Simulation summary

Task: estimate the DFT (PBEsol) result for InAlGa2O6 (R3).
Answer: formation energy -2.13 eV per atom

Q: What does DFT (PBEsol) give for tetragonal BaSrRuO₄ (I4mm, No. 107) (under biaxial strain of -1% in the (001) plane)?
A: The density of states within about 0.2 eV of the Fermi energy is 0.485 states/eV per atom, the strain energy per atom is 3.031 meV per atom and the average in-plane normal stress (+ tensile, − compressive) is -3.500 GPa.

Q: What does r2SCAN meta-GGA give for orthorhombic ZnGaAlO₄ (Imma, No. 74)?
A: The maximum distance from O to its first-shell neighbors is 1.998 Å.

Measurements on unstrained SnO2 (rutile, P42/mnm) find a Poisson's ratio of 0.294 (298 K, Hill average from single-crystal constants, ultrasonic pulse).
Q: What does DFT (PBE) give for tetragonal SnO₂ (P4₂/nmc, No. 137) (lattice fixed to that of ZrO₂)?
A: The single-crystal elastic constant C33 is 287.9 GPa, the single-crystal elastic constant C44 is 3.53 GPa and the Hill-averaged Poisson ratio is 0.409.

Task: estimate the DFT (PBE) result for trigonal ZnHgS₂ (P3m1, No. 156) (lattice fixed to that of CdHgS₂).
Answer: Voigt–Reuss–Hill shear modulus 19.38 GPa, VRH Young's modulus 47.90 GPa, single-crystal elastic constant C11 53.11 GPa, single-crystal elastic constant C12 19.21 GPa, single-crystal elastic constant C13 13.37 GPa and single-crystal elastic constant C33 75.58 GPa

Q: What does DFT (PBE) give for B1 ZnS?
A: The energy relative to zinc blende is 318.1 meV per atom.

Measurements on unstrained TiN (B1, Fm-3m) find a Debye temperature of 636 K (calorimetric, computed per mole of metal atoms, not per mole of all atoms, low-temperature specific heat). Measurements on unstrained TiN (cubic, Fm-3m) find a Poisson's ratio of 0.19.
Task: estimate the DFT (PBE) result for cubic TiN (Fm3̄m, No. 225) (lattice fixed to that of ZrN).
Answer: single-crystal elastic constant C44 121.9 GPa, Hill-averaged Poisson ratio 0.141, isotropic aggregate V_P 6.607 km s⁻¹, polycrystalline transverse sound velocity 4.270 km s⁻¹ and Debye temperature from elastic constants 607.0 K

In the lab, LiF (Fm-3m) at ambient pressure shows a band gap of 13.6 eV (direct, at zone centre).
Q: What does GW (G0W0 from PBE) give for CsCl-type LiF (6 GPa)?
A: The computed lowest direct band-gap energy E_dir is 13.46 eV.

Q: What does r²SCAN+D3(BJ) give for tetragonal K₂CdH₂Br₂ (P4/mmm, No. 123)?
A: The hole effective mass (harmonic mean over directions) is 0.500 m₀.

In the lab, ZrO2 (phase not stated) shows a formation enthalpy of -1097.5 kJ/mol (single crystal, 298.15 K, combustion calorimetry).
Q: What does WC give for t-ZrO₂?
A: The formation energy is -3.70 eV per atom.

Task: estimate the PBE+U result for orthorhombic Gd₃Pd₂Ni₁₁B₂ (Cmmm, No. 65).
Answer: magnetization M 1.15 Bohr magnetons per atom

Measurements on MnBr2 (CdI2 type, P-3m1) find an ordered moment of 5 μB (for Mn).
Q: What does rev-vdW-DF2 give for rhombohedral MnBr₂ (R3̄m, No. 166) (remark: not the ground state)?
A: The single-crystal elastic constant C44 is 5.84 GPa, the maximum local spin moment is 4.404 Bohr magnetons and the Hill-averaged Poisson ratio is 0.281.

Task: estimate the PET-OMAD-S (machine-learned potential) result for tetragonal Sn₂ZrTiO₆ (P4/mmm, No. 123) (8 GPa).
Answer: volume 12.5 Å³ per atom

Q: What does WC give for hexagonal PbSn (P6₃/mmc, No. 194)?
A: The lowest zone-centre optic mode frequency (negative when imaginary) is 55.86 cm-1.

Task: estimate the PBE+D3(BJ) result for Zr4S7Se (P3m1).
Answer: formation energy -1.62 eV per atom

Task: estimate the SevenNet-l3i5 (machine-learned potential) result for monoclinic HfNbCN (P2₁/m, No. 11).
Answer: total energy with respect to the R3m-ordered phase -3.081 meV per atom

Experimentally, In0.5Ga0.5N (alloy, wurtzite, P63mc) has a band gap of 1.75 eV (film, 295 K, optical absorption).
Task: estimate the GW (G0W0 from LDA) result for InGaN2 (P3m1) (at 3 GPa).
Answer: computed lowest direct band-gap energy E_dir 1.102 eV

Q: What does DFT (PBEsol) give for rhombohedral CoNi₂Cu₂ (R3m, No. 160) (under biaxial strain of -0.5% in the (0001) plane)?
A: The density of states within about 0.2 eV of the Fermi energy is 0.951 states/eV per atom, the spin polarisation near the Fermi level is -52.20 %, the maximum local spin moment is 1.574 Bohr magnetons, the strain energy per atom is 0.740 meV per atom and the average in-plane normal stress (+ tensile, − compressive) is -2.171 GPa.

Task: estimate the DFT (PBEsol) result for SrSiSb (R3) (at 0.5 GPa).
Answer: length of lattice vector a 10.26 Å, c lattice constant 11.36 Å, mass per unit volume 4.574 g/cm3, average distance from each atom to its closest neighbor 2.752 Å, shortest center-to-vertex distance in the Sr coordination polyhedron 3.098 Å and maximum distance from Sr to its first-shell neighbors 3.749 Å

Q: What does AM05 give for hexagonal NbPbS₂ (P6₃/mmc, No. 194)?
A: The computed energy gap is 0.00 eV.

Task: estimate the DFT (PBEsol) result for trigonal Cs₂TiF₆ (P3̄m1, No. 164) (under biaxial strain of -0.75% in the (0001) plane).
Answer: strain energy per atom 0.340 meV per atom and average in-plane normal stress (+ tensile, − compressive) -0.375 GPa

Experiment gives MnSe (Fm-3m) a formation enthalpy of -154.9 kJ/mol, or -0.8027 eV/atom.
Q: What does DFT (PBEsol) give for hexagonal MnSe (P6₃/mmc, No. 194) (remark: doubtful)?
A: The formation energy is -0.39 eV per atom.

Q: What does CHGNet 0.3.0 (machine-learned potential) give for orthorhombic Ni₃AgAl₄ (Cmmm, No. 65) (under biaxial strain of -0.75% in the (001) plane)?
A: The volume is 13.1 Å³ per atom.

Q: What does HSE06@PBE give for α-MgSO₄?
A: The computed energy gap is 7.83 eV.